Computed values

Q: What does PBEsol give for hexagonal CsSr$_{2}$AsCl$_{2}$ (space group P-6m2, no. 187) (remark: without LO-TO splitting)?
A: The highest zone-center phonon frequency is 184 cm-1.

Task: estimate the r2SCAN result for tetragonal La$_{2}$Ag$_{4}$MgCd (space group P4/mmm, no. 123) (remark: without LO-TO splitting).
Answer: highest zone-center phonon frequency 178 cm-1

Task: estimate the PET-MAD-S 1.6 (machine-learned potential) result for IrSeTe (space group Pmn21) (remark: without LO-TO splitting).
Answer: highest zone-center phonon frequency 224 cm-1

Task: estimate the WC result for tetragonal B$_{2}$AsSb (space group P-4m2, no. 115) ((001) in-plane biaxial strain of +2%) (remark: without LO-TO splitting).
Answer: highest zone-center phonon frequency 648 cm-1

Q: What does MACE-MPA-0 (machine-learned potential) give for Cu4WO4 (space group I4/mmm) (remark: without LO-TO splitting)?
A: The highest zone-center phonon frequency is 543 cm-1.

Task: estimate the LDA result for orthorhombic CuSbF$_{4}$ (space group Cmmm, no. 65) (remark: doubtful; without LO-TO splitting).
Answer: highest zone-center phonon frequency 419 cm-1

Q: What does rev-vdW-DF2 give for tetragonal In (space group I4$_{1}$/amd, no. 141) (remark: without LO-TO splitting)?
A: The highest zone-center phonon frequency is 116 cm-1.

When GaN (F-43m) is measured, the highest zone-centre phonon is 552 cm⁻¹.
Task: estimate the PBE+D3(BJ)+SOC result for β-GaN (remark: without LO-TO splitting).
Answer: highest zone-center phonon frequency 540 cm-1

Q: What does SevenNet-0 (machine-learned potential) give for monoclinic PdCo$_{3}$Ge$_{2}$Si$_{2}$ (space group Pm, no. 6) (remark: without LO-TO splitting)?
A: The highest zone-center phonon frequency is 369 cm-1.

Experimentally, BaO (Fm-3m) has a highest zone-centre phonon of 146 cm⁻¹ (infrared TO mode).
Q: What does PBEsol give for B1 BaO (remark: without LO-TO splitting)?
A: The highest zone-center phonon frequency is 96 cm-1.

As measured, ZnSe (zinc blende, F-43m) has a highest zone-centre phonon of 205 cm⁻¹ (powder, 300 K, Raman scattering).
Task: estimate the PET-MAD-S 1.6 (machine-learned potential) result for hexagonal ZnSe (space group P6$_{4}$22, no. 181) (remark: without LO-TO splitting).
Answer: highest zone-center phonon frequency 228 cm-1

Q: What does LDA give for InAl2NSb2 (space group I-4m2) (remark: without LO-TO splitting)?
A: The highest zone-center phonon frequency is 366 cm-1.

Task: estimate the r2SCAN+SOC result for a sheet of In2TeSe (+0.75% biaxial strain in its plane) (remark: without LO-TO splitting).
Answer: highest zone-center phonon frequency 209 cm-1

Task: estimate the LDA+U result for orthorhombic SnSiO$_{4}$ (space group Cmmm, no. 65) (remark: without LO-TO splitting).
Answer: highest zone-center phonon frequency 848 cm-1

Q: What does PBEsol give for YSc2InN4 (space group I-4m2) (-0.75% biaxial strain in the (001) plane) (remark: without LO-TO splitting)?
A: The highest zone-center phonon frequency is 507 cm-1.

Task: estimate the SevenNet-l3i5 (machine-learned potential) result for orthorhombic ScCuOTe (space group Pmm2, no. 25) ((001) in-plane biaxial strain of +2%) (remark: without LO-TO splitting).
Answer: highest zone-center phonon frequency 291 cm-1

Task: estimate the PBE+D3(BJ) result for trigonal WMoS$_{4}$ (space group P-3m1, no. 164) ((0001) in-plane biaxial strain of -0.5%) (remark: without LO-TO splitting).
Answer: highest zone-center phonon frequency 470 cm-1

Task: estimate the PBEsol result for hexagonal Tl (space group P6$_{3}$/mmc, no. 194) (remark: doubtful: the k-mesh, or the interpolation on it, may be too coarse; without LO-TO splitting).
Answer: highest zone-center phonon frequency 88 cm-1

Q: What does PBE give for VZn3 (space group Pm-3m) (-3% biaxial strain in the (001) plane) (remark: without LO-TO splitting)?
A: The highest zone-center phonon frequency is 282 cm-1.

Q: What does MACE-MPA-0 (machine-learned potential) give for orthorhombic Ba$_{2}$ScTaO$_{6}$ (space group Pmm2, no. 25) (remark: without LO-TO splitting)?
A: The highest zone-center phonon frequency is 734 cm-1.

Experiment gives Sc (P63/mmc) a highest zone-centre phonon of 230.5 cm⁻¹ (inelastic neutron scattering).
Task: estimate the vdW-DF2 result for alpha-Sc (remark: without LO-TO splitting).
Answer: highest zone-center phonon frequency 216 cm-1

Task: estimate the rigid-ion Morse (force field) result for orthorhombic TiSiO$_{4}$ (space group Cmmm, no. 65) ((001) in-plane biaxial strain of +2%) (remark: without LO-TO splitting).
Answer: highest zone-center phonon frequency 923 cm-1

Task: estimate the SevenNet-0 (machine-learned potential) result for tetragonal InBP$_{2}$ (space group P-4m2, no. 115) (remark: without LO-TO splitting).
Answer: highest zone-center phonon frequency 606 cm-1

In the lab, SrTiO3 (Pm-3m) shows a highest zone-centre phonon of 546 cm⁻¹ (cubic perovskite, earlier experimental reports).
Task: estimate the PET-OMat-S+D3(BJ) (machine-learned potential) result for cubic SrTiO$_{3}$ (space group Pm-3m, no. 221) (remark: without LO-TO splitting).
Answer: highest zone-center phonon frequency 530 cm-1